Simulation summary

1. HfSiO4 (space group F-43m): PBE+U cell volume per atom 23.5 Å^3/atom [experiment: HfSiO4 (I41/amd): volume = 10.73 Å³/atom (diffraction)]
2. Ag3 Sb1 (space group P6₃/mmc): rSCAN cell volume per atom 21.0 Å^3/atom [experiment: Ag3 Sb1 (Pmm2): volume = 18.93 Å³/atom (diffraction)]
3. Co1 Pd1 (space group P6̄m2): DFT (PBE) cell volume per atom 13.4 Å^3/atom
4. Ca1 Ni1 O6 Si2 (space group C2/c), +2% uniaxial deformation along [001]: MACE-MPA-0 (machine-learned potential) cell volume per atom 11.5 Å^3/atom [experiment: unstrained Ca1 Ni1 O6 Si2 (C2/c): volume = 10.88 Å³/atom (diffraction)]
5. AgCuO (space group Cmme): DFT (PBE) cell volume per atom 15.7 Å^3/atom
6. HfZr2S3Se3 (space group P3m1), -1.5% uniaxial strain along [11-20]: PET-MAD-S 1.6+D3(BJ) (machine-learned potential) cell volume per atom 23.7 Å^3/atom
7. Cd1 Se1 Sn1 Te1 (space group R3m): DFT (PBE) cell volume per atom 28.5 Å^3/atom
8. Al1 N2 Sc1 (space group R3̄m): PET-MAD-S 1.6 (machine-learned potential) cell volume per atom 9.8 Å^3/atom
9. Al1 Ga1 O6 V2 (space group R3): DFT (PBEsol) cell volume per atom 9.5 Å^3/atom
10. Ba2FeNiO6 (space group P4/mmm): DFT (PBE) cell volume per atom 12.6 Å^3/atom
11. Al2 Co1 Ni1 (space group P4/mmm), -1.2% isotropic strain within the (110) plane: DFT (PBEsol) cell volume per atom 11.5 Å^3/atom
12. Nb1 O10 Ta1 V2 (space group Pm): DFT (PBE) cell volume per atom 13.4 Å^3/atom
13. silicon carbide (space group Cm): RPBE+D3 cell volume per atom 10.6 Å^3/atom [experiment: SiC (R3m): volume = 10.33 Å³/atom (diffraction)]
14. Ge3Sn2Se2Te3 (space group I4mm), at 2 GPa: r2SCAN meta-GGA cell volume per atom 26.8 Å^3/atom
15. tetragonal SrZrO3 (space group I4/mcm): DFT-LDA cell volume per atom 13.4 Å^3/atom [experiment: SrZrO3 (Pnma): volume = 13.79 Å³/atom (diffraction)]
16. titania (space group P6₂22): PET-OMat-S (machine-learned potential) cell volume per atom 20.2 Å^3/atom [experiment: TiO2 (P42/mnm): volume = 10.40 Å³/atom (diffraction)]
17. tungsten triselenide (space group P4/nmm): DFT (PBEsol) cell volume per atom 33.4 Å^3/atom
18. Ge2 Mn6 O9 Pt1 (space group Fm3̄m): PBE+U cell volume per atom 14.2 Å^3/atom
19. WMo2 (space group I4/mmm): DFT (PBEsol) cell volume per atom 15.5 Å^3/atom
20. MnHg2Te3 (space group Cm): DFT (PBE) cell volume per atom 35.3 Å^3/atom
21. Br6 Cs1 Ge2 K1 (space group Pm), -2% uniaxial deformation along [100]: PET-OMAD-S (machine-learned potential) cell volume per atom 34.3 Å^3/atom
22. CuPt-ordered InGaP₂, +1.5% uniaxial deformation along [0001]: PET-OMat-S (machine-learned potential) cell volume per atom 23.9 Å^3/atom
23. B2 PtAl, +1.5% isotropic strain within the (001) plane: r2SCAN meta-GGA cell volume per atom 14.4 Å^3/atom
24. NbMoS3Se (space group P3m1), +2.4% biaxial strain in the (0001) plane: GFN1-xTB (tight binding) cell volume per atom 18.1 Å^3/atom